First-principles data

C14H14N4O4 (space group #2), +3% (100) biaxial strain by rVV10 => volume 9.4 Å³ per atom; vs expt.: unstrained C14H14N4O4 (P-1): volume = 9.93 Å³/atom (298 K, diffraction)
ZrZnPbAl (space group #47), -0.8% (001) biaxial strain by GAM => volume 19.7 Å³ per atom